Simulation summary

Crystal  Space group  System  Method  Cell volume per atom [Å^3/atom]  lab value
CsKNaSb  P-3m1  -4.5% uniaxial deformation along [11-20]  HSE  41.4  -
body-centered cubic vanadium  -  relaxed from bcc  SCAN  13.2  volume 13.82 Å³/atom (diffraction)
Sr2CoO2Cl2  I4/mmm  -  r2SCAN+rVV10  17.4  -
Rb2PdF5  P4/mmm  (100) biaxial strain, ε = -2.4%  rev-vdW-DF2  19.0  -